Task: estimate the DFT (PBEsol) result for ZrNiGeSi (space group Pm).
Answer: volume per atom 15 Å³/atom

Q: What does GW (G0W0 from PBEsol) give for ordered In<sub>0.5</sub>Ga<sub>0.5</sub>N (space group P-4m2)?
A: The calculated E<sub>g</sub> (direct) is 0.754 eV.
Measurements on In0.5Ga0.5N (alloy, wurtzite, P63mc) find a band gap of 1.75 eV (film, 295 K, optical absorption).